Calculated properties

| crystal | symmetry | system | measured | theory | result |
|---|---|---|---|---|---|
| potassium barium cobalt fluoride KBaCoF6 | F-43m | - | - | r²SCAN+U | magnetic moment 0.00 μB/atom |
| InSiO3 | P-31m | - | - | Boltzmann equation in r²SCAN | ratio of the best direction's lattice thermal conductivity to the worst's at 300 K by the Boltzmann equation in r2SCAN 1.52; lattice thermal conductivity in its worst direction at 300 K by the Boltzmann equation in r2SCAN 19.07 W/(m K); mean width of the phonons, as a share of their frequency, in r2SCAN at 300 K 0.9 %; mean lattice thermal conductivity at 300 K by the Boltzmann equation in r2SCAN 25.63 W/(m K) |
| ScMn4Al8 intermetallic | I4/mmm | - | - | r²SCAN | magnetic moment 0.00 μB/atom |
| V3Co20B6 | Fm-3m | compare: mixture | - | BEEF-vdW against the same mixture relaxed again | energy in BEEF-vdW above the mixture of its competing phases 25 meV per atom |
| Rb3Se2S | P-62m | (11-21)-oriented surface | - | r²SCAN+rVV10 | surface energy 0.35 J/m2 |
| strontium gallium arsenide SrGa2As2 | P2/m | (1 1 0)-oriented surface | - | r²SCAN | surface energy 0.64 J/m2 |
| silver niobium telluride AgNb2Te4 | C2/m | - | - | r²SCAN+rVV10 | formation energy -0.44 eV/atom |
| Ba2Co(SO3)3 | P-1 | - | - | r²SCAN+U | magnetic moment 0.00 μB/atom |
| TlMn2S4 | P2/m | - | - | r²SCAN+U | bulk modulus 36 GPa |
| SrSiO3 | Pm-3m | - | - | r²SCAN, averaged at 300 K, over all directions | mean hole mass 1.58 mₑ |
| Ba5GeBr5 | C2/m | - | - | r²SCAN | density 4.27 g/cm³; energy above competing phases 19 meV/atom; cohesive energy 3.79 eV/atom; states at Fermi level 0.33 per eV per atom |
| Cu2ZnSnTe3Se | P1 | - | - | HSE | formation energy -0.39 eV/atom |
| Cu3TaTeS3 | R3m | - | - | HSE | calculated least direct gap 3.00 eV; calculated band gap with spin-orbit coupling 2.29 eV |
| Cu5Ge | R32 | - | - | r²SCAN, from the optical spectrum | plasma energy of the free electrons 6.39 eV |
| Nd4ZnTe3 | Cmmm | - | - | r²SCAN+rVV10 | bulk modulus 60 GPa |
| hafnium niobium telluride Hf2NbTe2 | I4/mmm | - | - | r²SCAN+D4 | bulk modulus 53 GPa |
| HfTi4Bi4 intermetallic | I4/m | - | - | r²SCAN | magnetic moment 0.51 μB/atom |
| silver mercury bromide Ag3HgBr3 | C2/m | - | - | r²SCAN+rVV10 | magnetic moment 0.00 μB/atom |
| KBaZn4As4 | P4/mmm | - | - | r²SCAN+rVV10 | plasma frequency along a 3.01 eV; plasma frequency along b 3.01 eV; plasma frequency along c 1.61 eV; highest plasma frequency of any direction 3.01 eV |
| ErFe2Al intermetallic | Pmma | - | - | r²SCAN | bulk modulus 95 GPa |
| 3R-CuCrO2 | - | - | volume 10.91 Å³/atom (diffraction) | r²SCAN+U | volume 10.9 Å³/atom |
| cesium lithium chromium oxide CsLiCrO4 | F-43m | (2 1 0)-oriented surface, no spin | - | r²SCAN | surface energy 0.43 J/m2 |
| yttrium copper gallium germanide Y2CuGaGe2 | Pmm2 | - | - | r²SCAN | bulk modulus 92 GPa |
| PtAs | P-3m1 | - | - | r²SCAN | volume 19.4 Å³/atom |